First-principles data

compound	space group	case	method	remark	calculated VBM–CBM gap [eV]	lab value
RuSeTe(100) surface	Pmn21	7.9-Å-thick slab	RPBE	doubtful: so small a gap may close between the k-points	0.0	-
NaBiS2	R-3m	(11-20) surface, 8.1 Å film	HSE06	-	2.6	NaBiS2 (alloy, Fm-3m): band gap = 1.4 eV (nanostructure, optical absorption)
defect stannite zinc thiogallate(101) surface	-	18.6-Å-thick slab	HSE06@PBE	-	3.0	-
orthorhombic silver(II) fluoride	-	2D form, 1L	LDA	-	0.0	bulk AgF2 (alpha-AgF2, Pbca): band gap = 2.2 eV (ceramic, spectroscopic ellipsometry)
alpha-germanium telluride	R3m	-	HSEsol	-	0.6	band gap = 0.6 eV (distorted rock salt)
Mn2NiZn(110) surface	P4/mmm	4.1-Å-thick slab	PBE	-	0.0	-
ZrTi2NbN4	R3m	(11-20) surface, 6.1 Å film	r2SCAN	-	0.0	-
SnSeS	Imma	-	HSE06@PBE	-	1.1	SnSeS (alloy, P-3m1): band gap = 1.59 eV (nanostructure, diffuse reflectance)
Ru2NiAl3(100) surface	Cmmm	8.2-Å-thick slab	PBE	-	0.0	-
baddeleyite-type TaNO	-	-	HSE06@PBE	-	3.3	band gap = 2.29 eV
HfSnGe4Si2O16	Cm	-	r2SCAN+rVV10	-	2.9	-
InSbSeTe2	R3m	2D form, 2-layer slab	PBE+D3(BJ)	-	0.3	-
InAl3Ga2N6	Cm	-	HSE06@PBE	-	3.3	-
HfZrW3Ti3Si8	Pmm2	-	WC	-	0.0	-
Cd4HgTe2Se3	Cm	-	HSE06	-	1.0	-
zirconia(100) surface	P42/nmc	5.4-Å-thick slab	WC	-	2.6	bulk ZrO2 (tetragonal, P42/nmc): band gap = 5.8 eV
CoNiGeSi(110) surface	Pmm2	9.0-Å-thick slab	PBEsol	-	0.0	-
In2Ga	I4/mmm	-	PBEsol	-	0.0	-
ZrFePdSi2	I-4m2	-	PBE	-	0.0	-
KYF2I2	R3m	2D form, 2-layer slab	r2SCAN	-	0.0	-
CoNiCu	I4mm	-	PBEsol	-	0.0	-
HfZrO4	Pmmn	(010) surface, 7.1 Å film	PBEsol	-	3.5	-
Ga6AlInO12	P1	-	HSE06@PBE	-	3.9	-
La3LuZr4O14	R-3m	-	PBE	-	3.5	-
MoW2S3Se3	-	2D form	HSEsol	-	2.2	-
PtSeTe	P3m1	2D form, 1L	LDA	-	0.9	-
RbKBrI(110) surface	P4/mmm	14.1-Å-thick slab	PBEsol	-	3.9	-
Ba2HfZrO6	P4/mmm	-	PBEsol	-	3.3	-
Hf4CP4(100) surface	I4/mmm	9.1-Å-thick slab	PBE	doubtful: the gap is so narrow that the bands may be crossed or inverted	0.1	-
Ca3Sr	Pm-3m	-	r2SCAN	-	0.0	-
γ-indium monoselenide	-	2D form, 2-layer slab	HSE06@PBE	-	1.6	InSe (layered, R3m): band gap = 1.25 eV (few layers, 300 K, photocurrent spectroscopy)
PbBr2	P63mc	sheet, 4 layers	HSE06@PBE	-	3.4	bulk PbBr2 (Pnma): band gap = 4.1 eV (8 K, two-photon excitation spectroscopy)